DFT results

[r²SCAN] FeRuBi2O6 in R3, +3% uniaxial strain along [0001], other dimensions held: density of states within about 0.2 eV of the Fermi level = 0.515 states/eV per atom, spin polarisation near the Fermi level = 60.51 %, largest spin moment on one atom = 3.961 μB
[GGA-PBEsol] Ru5GeSi2 in P2/m (remark: doubtful: it includes the strain energy of another functional's geometry): energy of formation = -0.33 eV/atom
[rev-vdW-DF2] ordered W0.5Mo0.5Te2, two-dimensional (2D) nanosheet: electron affinity = 3.87 eV
[GGA-PBEsol] ordered NbAs0.125P0.875 in C2: calculated band gap = 0.00 eV
[LDA] WMgSr2O6 in P4/mbm (remark: doubtful: it includes the strain energy of another functional's geometry): energy of formation = -2.95 eV/atom
[r2SCAN+D3(BJ)] Ge4Si5C3 in P3m1, at 2 GPa: volume = 16.5 Å³/atom
[GGA-PBEsol] Mo2CrTi3N6 in P-6: energy of formation = -1.09 eV/atom
[PET-MAD-S 1.6+D3(BJ) (machine-learned potential)] CuAu-ordered GaAlN2 in P-4m2, +1.5% uniaxial strain along [001]: volume = 10.9 Å³/atom
[PBE+D3(BJ)] WNbS4 in P-6m2, -1% biaxial strain in the (0001) plane: lowest optical phonon at the zone centre (negative if imaginary) = 28.98 cm⁻¹
[GGA-PBE] ordered Sn0.25Ge0.5Si0.25O2 in Immm: lattice constant a = 5.884 Å, lattice constant b = 6.339 Å, lattice constant c = 6.472 Å, density = 5.779 g/cm³, mean distance to the nearest neighbour = 1.867 Å
[MACE-MPA-0 (machine-learned potential)] cubic BaCl2, +0.5% uniaxial strain along [001]: volume = 34.2 Å³/atom; vs lab value: unstrained BaCl2 (Fm-3m): volume 32.95 Å³/atom (diffraction)
[GW (G0W0@PBE)] w-BN in P63mc, +3% uniaxial strain along [11-20], other dimensions held: calculated band gap = 6.80 eV; vs lab value: unstrained BN (hexagonal, P63/mmc): band gap 5.9 eV
[GGA-PBE] InGaMnCr3 in P4mm: density of states within about 0.2 eV of the Fermi level = 0.871 states/eV per atom
[BLYP+D3(BJ)] Sn2S3Se in Cm, +2.4% biaxial strain in the (100) plane, other dimensions held (remark: doubtful): mean electron mass = 0.37 m_e
[GGA-PBE] AuSbS2 in C2/m, at 4 GPa: volume = 20.3 Å³/atom
[GGA-PBEsol] Ni5S8 in C2/m, +2% biaxial strain in the (001) plane: density of states within about 0.4 eV of the Fermi level = 0.583 states/eV per atom